Simulation summary

SrO (space group No. 194), started as P63/mmc by DFT (PBEsol) → volume 19.9 Å3/atom [expt.: SrO (Fm-3m): volume 14.99 Å³/atom (diffraction)]
HfSiO₄ (space group No. 65) by MACE-MPA-0 (machine-learned potential) → volume 10.2 Å3/atom [expt.: HfSiO4 (I41/amd): volume 10.73 Å³/atom (diffraction)]
MgZn5O6 (space group P3m1) by DFT (PBEsol) → volume 11.8 Å3/atom
ferroelectric LiNbO₃ (space group No. 161), +1.5% biaxial strain in the (0001) plane by MACE-MPA-0 (machine-learned potential) → volume 11.4 Å3/atom [expt.: unstrained LiNbO3 (R3c): volume 10.55 Å³/atom (diffraction)]
C (space group No. 166), started as R-3m (form 1) by rev-vdW-DF2 → volume 9.0 Å3/atom [expt.: C (Fd-3m): volume 5.67 Å³/atom (303 K, diffraction)]
TaMoS₂Se₂ (space group No. 156) by DFT-LDA → volume 18.8 Å3/atom
Cs2CuScI6 (space group Fm-3m) by PET-MAD-S 1.6 (machine-learned potential) → volume 38.9 Å3/atom
Pb (space group No. 141) by PET-OMat-S (machine-learned potential) → volume 33.2 Å3/atom [expt.: Pb (Fm-3m): volume 30.32 Å³/atom (diffraction)]